Calculated properties

compound & space group & system & method & result & measured \\
\hline
monoclinic NdCuS$_{2}$ & P2$_{1}$/c, No. 14 & - & DFT-r2SCAN & shear modulus 42 GPa; Young's modulus 108 GPa & - \\
tetragonal KAu$_{5}$S$_{4}$ & I4/m, No. 87 & - & HSEsol & volume 27.1 Å³/atom & - \\
rhombohedral TlPaF$_{6}$ & R$\bar{3}$m, No. 166 & - & DFT-r2SCAN & electronic permittivity by r2SCAN 2.29 & - \\
hexagonal Hf$_{3}$Ta$_{2}$Si$_{3}$C & P6$_{3}$/mcm, No. 193 & - & DFT-r2SCAN & density 11.81 g/cm³; cohesive energy 7.17 eV/atom; states at Fermi level 0.16 per eV per atom & - \\
orthorhombic Sr$_{2}$Rh$_{3}$ZnP$_{4}$ & C222, No. 21 & - & DFT-r2SCAN & bulk modulus 79 GPa & - \\
rhombohedral LiRe$_{6}$Ni$_{6}$B$_{6}$ & R$\bar{3}$m, No. 166 & NSP calculation & DFT-r2SCAN & energy of formation -0.04 eV/atom & - \\
hexagonal ZrRuB & P$\bar{6}$2m, No. 189 & - & DFT-r2SCAN & net moment 0.00 μB/atom & - \\
monoclinic Y$_{8}$P$_{3}$I$_{8}$ & P2/m, No. 10 & - & r2SCAN+rVV10 & volume 31.8 Å³/atom & - \\
hexagonal TiReGe & P$\bar{6}$2m, No. 189 & - & DFT-r2SCAN & density 11.33 g/cm³; energy above competing phases -62 meV/atom; cohesive energy 5.89 eV/atom; states at Fermi level 0.21 per eV per atom & - \\
L12 TiPd$_{3}$ & - & - & DFT-r2SCAN & volume 14.8 Å³/atom & volume 13.94 Å³/atom (diffraction) \\
monoclinic NaOCN & P2$_{1}$/c, No. 14 & - & DFT-PBE & energy of formation -0.95 eV/atom & - \\
orthorhombic SrAlO(BO$_{3}$) & P2$_{1}$2$_{1}$2$_{1}$, No. 19 & - & DFT-r2SCAN & net moment 0.00 μB/atom & - \\
orthorhombic Gd$_{6}$Cu$_{2}$Al & Immm, No. 71 & - & DFT-r2SCAN & energy of formation -0.16 eV/atom & - \\
paratellurite (TeO$_{2}$) & - & - & DFT-r2SCAN & shear modulus 20 GPa; Young's modulus 52 GPa & shear modulus 20.4 GPa (paratellurite, 298 K, isotropic average), Young's modulus 45 GPa \\
orthorhombic TaNiBi & Pmma, No. 51 & - & DFT-r2SCAN & volume 21.0 Å³/atom & - \\
orthorhombic Hf$_{3}$Co$_{4}$Si$_{4}$ & Immm, No. 71 & NSP calculation & DFT-r2SCAN & volume 13.6 Å³/atom & - \\
Li3Al & P63/mmc & no spin & DFT-r2SCAN & density 1.14 g/cm³; cohesive energy 2.12 eV/atom; states at Fermi level 0.44 per eV per atom & - \\
monoclinic BaFeCrF$_{7}$ & C2, No. 5 & - & DFT-r2SCAN & largest atomic moment 3.36 μB; magnetisation 0.00 T; lead of parallel spins over the best other order -23 meV per magnetic atom & - \\
orthorhombic HgPt(CN)$_{2}$ & Pmn2$_{1}$, No. 31 & - & r2SCAN+rVV10 & calculated least direct gap 1.51 eV & - \\
alpha-quartz GeO$_{2}$ & P3$_{2}$21, No. 154 & - & DFT-PBE & volume 14.4 Å³/atom & volume 13.53 Å³/atom (diffraction) \\
tetragonal K$_{2}$MoCl$_{6}$ & I4/mmm, No. 139 & - & DFT-r2SCAN & volume 26.9 Å³/atom & K2MoCl6 (Fm-3m): volume 26.55 Å³/atom (diffraction) \\
tetragonal Rb$_{3}$VO$_{4}$ & P$\bar{4}$2$_{1}$c, No. 114 & - & DFT-r2SCAN & density 3.83 g/cm³; energy above competing phases 42 meV/atom; cohesive energy 4.59 eV/atom & - \\
tetragonal Tl$_{2}$AuSbSe$_{4}$ & I$\bar{4}$2m, No. 121 & - & r2SCAN+rVV10 & net moment 0.00 μB/atom & - \\
tetragonal Re$_{2}$Os$_{2}$IrAl$_{5}$ & P4mm, No. 99 & - & DFT-r2SCAN & energy of formation -0.58 eV/atom & - \\